[PBEsol] AlCu2Ir in F-43m (remark: without LO-TO splitting): highest phonon wavenumber at q = 0 (without LO–TO splitting) = 313 cm-1
[PET-OMat-S (machine-learned potential)] Zn3PCl3 in Pm (remark: without LO-TO splitting): highest phonon wavenumber at q = 0 (without LO–TO splitting) = 394 cm-1
[EAM (force field)] hcp Au in P63/mmc, +1% uniaxial strain along [11-20], other dimensions held (remark: without LO-TO splitting): highest phonon wavenumber at q = 0 (without LO–TO splitting) = 127 cm-1
[MACE-MPA-0+D3(BJ) (machine-learned potential)] CF5NS2 in P-1, under 4 GPa (remark: without LO-TO splitting): highest phonon wavenumber at q = 0 (without LO–TO splitting) = 1904 cm-1
[HSE06] A15 AuV3 in Pm-3n, (001) in-plane biaxial strain of +2.4%, no out-of-plane cell relaxation (remark: without LO-TO splitting): highest phonon wavenumber at q = 0 (without LO–TO splitting) = 263 cm-1
[MACE-MPA-0 (machine-learned potential)] Au2SrSiSSe3 in P1, lattice parameters set to SrAg2SiSSe3 values (remark: without LO-TO splitting): highest phonon wavenumber at q = 0 (without LO–TO splitting) = 432 cm-1
[r2SCAN] GaSiIO6 in P312 (remark: without LO-TO splitting): highest phonon wavenumber at q = 0 (without LO–TO splitting) = 711 cm-1
[r2SCAN] Zn2CdSe3 in Imm2 (remark: without LO-TO splitting): highest phonon wavenumber at q = 0 (without LO–TO splitting) = 216 cm-1
[MACE-MPA-0 (machine-learned potential)] BaMgPd2 in R-3m (remark: without LO-TO splitting): highest phonon wavenumber at q = 0 (without LO–TO splitting) = 246 cm-1
[r2SCAN] Pb2CaSrO6 in Pmc21 (remark: without LO-TO splitting): highest phonon wavenumber at q = 0 (without LO–TO splitting) = 600 cm-1
[r2SCAN] monoclinic H2CdO2 (remark: without LO-TO splitting): highest phonon wavenumber at q = 0 (without LO–TO splitting) = 3777 cm-1; vs measured: H2CdO2 (P-3m1): highest zone-centre phonon = 3607 cm⁻¹ (powder, infrared absorption)
[r2SCAN] AgCuAsO4 in I-4, +3% shear strain between [100] and [001] (remark: without LO-TO splitting): highest phonon wavenumber at q = 0 (without LO–TO splitting) = 791 cm-1